GGA-PBEsol run on rhombohedral Li1 O2 Rh1 in No. 166 finished: effective mass of electrons = 0.64 m0
DFT-LDA run on hexagonal Ge1 Pt1 in No. 194, same cell size and shape as PtSn finished: electronic density of states near the Fermi level (within about 0.2 eV) = 0.531 states/eV per atom, mean Fermi speed = 6.789 10⁵ m/s
GGA-PBEsol run on rocksalt NaI finished: a-axis lattice constant = 6.409 Å, density = 3.783 g/cm³, average nearest-neighbour interatomic distance = 3.204 Å, mean nearest-neighbour (NN) distance of iodine for a coordination number of 6 = 3.204 Å; vs measured: a = 6.46 Å (300 K), density = 3.67 g/cm³
AM05 run on hexagonal Hg in No. 191 finished: electronic density of states near the Fermi level (within about 0.2 eV) = 0.181 states/eV per atom, mean Fermi speed = 11.75 10⁵ m/s
WC run on Ruddlesden-Popper Sr2TiO4 in No. 139, (001) biaxial strain, ε = -1% finished: directionally averaged hole effective mass (harmonic mean) = 1.408 m0, E(ε) − E(0) = 2.514 meV/atom, avg. in-plane stress (+ = tension) = -3.066 GPa
GGA-PBEsol run on tetragonal PdO finished: G_VRH = 34.68 GPa, modulus of elasticity (Hill average) = 97.79 GPa, elastic constant C11 = 235.2 GPa, elastic constant C12 = 108.4 GPa, elastic constant C13 = 170.4 GPa, elastic constant C33 = 343.8 GPa
GGA-PBEsol run on AuCu I finished: incompressibility = 171 GPa; vs measured: AuCu (alloy, Fm-3m): bulk modulus = 163 GPa ((C11+2C12)/3 from measured elastic constants)
GGA-PBEsol run on alpha-Li2O finished: Poisson's ratio (Hill) = 0.166, aggregate compressional wave velocity VP = 9.379 km s⁻¹, speed of sound (shear waves, polycrystal) = 5.936 km s⁻¹, elastic-constant Debye temperature TD = 970.7 K
AM05 run on vacancy-ordered double perovskite Cs2SnCl6 in No. 225 finished: calculated lowest direct bandgap = 2.479 eV; vs measured: band gap = 3.9 eV (vacancy-ordered double perovskite)
PBEsol on HSE06 bands+SOC run on cooperite (PtS), +1% [001] uniaxial strain finished: orientation-averaged electron mobility at 300 K = 376.3 cm² V⁻¹ s⁻¹, longitudinal electron mobility (parallel to stress, 300 K) = 633.6 cm² V⁻¹ s⁻¹, mean transverse electron mobility (⊥ to the loading axis, 300 K) = 247.6 cm² V⁻¹ s⁻¹
GGA-PBEsol run on trigonal Al2 As2 B1 P1 in No. 156 finished: density = 3.575 g/cm³, average nearest-neighbour interatomic distance = 2.236 Å, a-axis lattice constant = 3.749 Å, cell parameter along the c axis = 9.372 Å, average B-site bond length (4 nearest neighbors) = 2.212 Å
r²SCAN run on Mg2Ni3P in R-3m finished: ΔHf = -0.48 eV atom⁻¹
GGA-PBEsol run on marcasite-type FeSe2 finished: incompressibility = 139 GPa; vs measured: bulk modulus = 114.1 GPa (marcasite-type orthorhombic, single crystal, 300 K, single-crystal X-ray microdiffraction in diamond anvil cell)
WC run on fcc Ca, at a pressure of 3 GPa finished: mean Fermi speed = 3.012 10⁵ m/s
GGA-PBE run on α-Sn in Fd-3m, +3% biaxial strain in the (001) plane finished: volume = 37.9 Å^3/atom; vs measured: unstrained Sn (Fd-3m): volume = 34.19 Å³/atom (diffraction)
GGA-PBE run on rocksalt TiC in No. 225 finished: volume = 10.2 Å^3/atom; vs measured: volume = 10.13 Å³/atom (diffraction)